Simulation summary

HSE06 gives trigonal Cu3HgS3Te (space group P3m1, trigonal) a computed band gap of 0.0 eV. HSE06 gives orthorhombic Al3Co3MoTa (space group Pmm2, orthorhombic) a computed band gap of 0.0 eV. HSE06 gives rhombohedral CuLuO3 (space group R-3c, rhombohedral) a computed band gap of 0.0 eV. HSE06+D3(BJ) gives triclinic C4H5N3O5 (space group P-1, triclinic) a computed band gap of 3.8 eV. HSE06 gives monoclinic Pb5Ge4Si7 (space group Pm, monoclinic) (+5.4% shear strain between [010] and [001]) a computed band gap of 0.0 eV. HISS gives hexagonal Rh3CaGe2 (space group P6/mmm, hexagonal) (-1% uniaxial strain along [0001]) a computed band gap of 0.0 eV. PBEsol+DMFT predicts that Mn4CoGe (space group Cmmm) has a computed band gap of 0.0 eV. LDA gives Pt2Ge2TeSe (space group P21) (remark: doubtful: the gap is so narrow that the bands may be crossed or inverted) a computed band gap of 0.1 eV. GAM gives B2 NiGa (space group Pm-3m) a computed band gap of 0.0 eV. GW (G0W0@HSE06) gives orthorhombic AsF3 (space group Ama2, orthorhombic) a computed band gap of 9.5 eV. DD-r²SCANH predicts that monoclinic I2Br (space group C2, monoclinic) (+1% uniaxial strain along [100], other dimensions held) (remark: doubtful: differences from other cells or methods may come from unequal k-meshes, smearings or other settings) has a computed band gap of 2.2 eV. HSE06 gives trigonal ordered Cd2SnS0.5Te2.5 (space group P3m1, trigonal) a computed band gap of 0.0 eV. HSE06 predicts that VPtS3Se (space group Pm) (remark: doubtful: the cells may differ in a second way, such as a distortion that only some of them made, so their differences needn't come from the stated change) has a computed band gap of 0.7 eV. TM predicts that triclinic C4N5S3 (space group P-1, triclinic) has a computed band gap of 0.0 eV. HSEsol gives Cs2HgSe2 (space group C2/m) (+2.4% biaxial strain in the (001) plane, other dimensions held) a computed band gap of 2.5 eV. Experimentally, Cs2HgSe2 (Pbam) has an optical gap of 3.0 eV (at an unstated temperature, by diffuse reflectance, on a powder). LAK gives rhombohedral ordered K0.5Na0.5SrCl3 (space group R3, rhombohedral) (+2.25% uniaxial strain along [11-20]) a computed band gap of 5.8 eV. DD-PBE0 gives orthorhombic AlYO3 (+3% biaxial strain in the (100) plane, other dimensions held) a computed band gap of 7.7 eV. r2SCAN gives hexagonal Cr2GeN (space group P6_3/mmc, hexagonal) (on the lattice of Ti2GeN) a computed band gap of 0.0 eV. SOGGA predicts that trigonal NiIr8MoTa2 (space group P3m1, trigonal) has a computed band gap of 0.0 eV. PBEsol+D3(BJ) predicts that monoclinic ZnPbMg2Te4 (space group Pm, monoclinic) (+1.5% uniaxial strain along [100], other dimensions held) has a computed band gap of 0.7 eV. PBEsol gives monoclinic Pd2La3Ge4 (space group C2/m, monoclinic) (+1% uniaxial strain along [010]) a computed band gap of 0.0 eV. HSE06 predicts that orthorhombic CdAl5 (space group Pmma, orthorhombic) (on the lattice of Al5Zn) has a computed band gap of 0.0 eV. PBEsol gives monoclinic CrNa3H6 (space group C2/m, monoclinic) (-1.5% biaxial strain in the (001) plane) a computed band gap of 1.8 eV. PBEsol+DMFT predicts that trigonal In4Co6SnAu (space group P3m1, trigonal) has a computed band gap of 0.0 eV. r2SCAN predicts that trigonal InB7P6As2 (space group P3m1, trigonal) has a computed band gap of 0.0 eV. HSE06 gives hexagonal Ga2Al2BaO7 (space group P6_3/m, hexagonal) (at 1.5 GPa) a computed band gap of 5.9 eV. HSE06+D3(BJ) gives trigonal TaZrHfTe6 (space group P3m1, trigonal) a computed band gap of 0.0 eV. HSE06 gives rhombohedral B5P2BiSb2 (space group R3m, rhombohedral) a computed band gap of 0.5 eV. B3LYP predicts that Mg2TiO4 (space group I-42d) has a computed band gap of 6.5 eV. HSE06 gives cubic PdP2 (space group Pa-3, cubic) a computed band gap of 0.4 eV. As measured, PdP2 (C2/c) has a band gap of 0.65 eV. r2SCAN predicts that trigonal FeRuSrO6 (space group P-31c, trigonal) (-4.5% biaxial strain in the (0001) plane, other dimensions held) has a computed band gap of 0.3 eV. r²SCAN0 predicts that rhombohedral Al2Mg3Se6 (space group R3, rhombohedral) has a computed band gap of 4.2 eV.